Calculated properties

| Crystal | Space group | System | Functional | Remark | Result | lab value |
|---|---|---|---|---|---|---|
| alpha-Ge3N4 | - | -1.6% biaxial strain in the (0001) plane | DFT-PBE | - | average electron effective mass 0.25 m_0 | - |
| Al2S3 | #167 | - | SevenNet-l3i5 (machine-learned potential) | without LO-TO splitting | highest-frequency Γ mode without LO–TO splitting 408 1/cm | - |
| GaAl2AsSb2 | #156 | - | DFT (LDA) | - | cell volume per atom 26 Å^3/atom | - |
| Ti6CP5 | #10 | - | DFT-PBEsol | - | ΔH_f -1.1 eV per atom | - |
| SnPdS2 | Imma | - | SevenNet-0 (machine-learned potential) | - | cell volume per atom 23 Å^3/atom | - |
| Ta4NbN5 | #38 | -3% biaxial strain in the (001) plane | CHGNet 0.3.0 (machine-learned potential) | - | cell volume per atom 11 Å^3/atom | - |
| Ge2VAsS5 | P3m1 | - | DFT (LDA) | doubtful: it includes the strain energy of another functional's geometry | ΔH_f -0.4 eV per atom | - |
| WMoN2 | #164 | +3% biaxial strain in the (0001) plane | PET-OMat-S (machine-learned potential) | - | total energy per atom referenced to zero strain 34.41 meV/atom; mean biaxial stress (tension positive) 16.84 GPa | - |
| Ti2CN | #65 | +3% shear strain between [100] and [010] | DFT-PBE | - | DOS within ~0.4 eV of E_F 0.314 states/eV per atom; total energy per atom referenced to zero strain 5.870 meV/atom; shear stress 6.295 GPa | - |
| B2 ZnRh | - | - | PET-OMat-S (machine-learned potential) | - | cell volume per atom 14 Å^3/atom | - |
| Sr2PbNbO6 | P4/mmm | - | DFT-PBE | - | ΔH_f -2.2 eV per atom | - |
| zinc-blende SiGe | - | - | DFT (LDA) | without LO-TO splitting | highest-frequency Γ mode without LO–TO splitting 412 1/cm | Si0.5Ge0.5 (diamond-type random alloy, Fd-3m): highest zone-centre phonon = 490 cm⁻¹ (film, 300 K, Raman scattering) |